## hexagonal NbN(101̄2)/fcc Cu(100) interface, fit 3
r2SCAN+rVV10 results
interfacial work of separation: 3.44 J m⁻²
minimum atom–atom distance between film and substrate: 2.51 Å
Φ(film) − Φ(substrate): -0.572 eV

## Rh(111) on scheelite-type BaWO₄(101)
r2SCAN+rVV10 with HSE06 band edges results
n-type Schottky barrier: 2.37 eV

## cubic ScPdSb(100)/tetragonal BaTiO₃(100) interface
r2SCAN+rVV10 results
interfacial work of separation: 1.14 J m⁻²
minimum atom–atom distance between film and substrate: 1.97 Å
interfacial dipole: -0.118 eV

## R-3m MgAl2Se4(0001) on F-43m ZnTe(110)
r2SCAN+rVV10 results
interfacial work of separation: 0.156 J m⁻²
minimum atom–atom distance between film and substrate: 3.74 Å
interfacial dipole: -0.0490 eV

## orthorhombic Sr₂Ta₂O₇(010)/tetragonal BaTiO₃(110)
r2SCAN+rVV10 with HSE06 band edges results
valence band offset of the film with respect to the substrate: -0.968 eV
conduction band offset of the film with respect to the substrate: 0.105 eV

## rosiaite (lead metaantimonate)
HSE06 hybrid DFT results
calculated band gap: 3.34 eV
measured: optical gap 3.54 eV (taking the edge as indirect, at an unstated temperature, by diffuse reflectance, on a powder)

## Hf(0001) on orthorhombic perovskite-type SrHfO₃(001)
r2SCAN+rVV10 results
remark: this method failed a lab check: a work of adhesion's change between two substrates
interfacial work of separation: 2.16 J m⁻²
effective work of adhesion min(W_sep, 2γ_metal): 2.16 J m⁻²
Young contact angle θ_Y: 90.0 °

## R-3m TlErS2(0001) on P63mc CdS(10-10)
r2SCAN+rVV10 with HSE06 band edges results
remark: 4f levels left out
valence band offset of the film with respect to the substrate: 1.99 eV
conduction band offset of the film with respect to the substrate: 1.61 eV

## cubic InP(110)/perovskite NdScO₃(001)
r2SCAN+rVV10 with HSE06 band edges results
remark: 4f levels left out
valence band offset of the film with respect to the substrate: 2.30 eV
conduction band offset of the film with respect to the substrate: -2.43 eV

## fcc Pb(100)/cubic RbCaF₃(100) interface
r2SCAN+rVV10 results
minimum atom–atom distance between film and substrate: 2.90 Å
interfacial dipole: 0.762 eV

## Zn₂GeS₄ (#121)
r2SCAN meta-GGA results
G-modulus: 28 GPa
elastic modulus: 69 GPa

## δ-Ni₂Si(101)/hexagonal PtSn(101̄0) interface
r2SCAN+rVV10 results
interfacial work of separation: 2.34 J m⁻²
minimum atom–atom distance between film and substrate: 2.45 Å
Φ(film) − Φ(substrate): 0.487 eV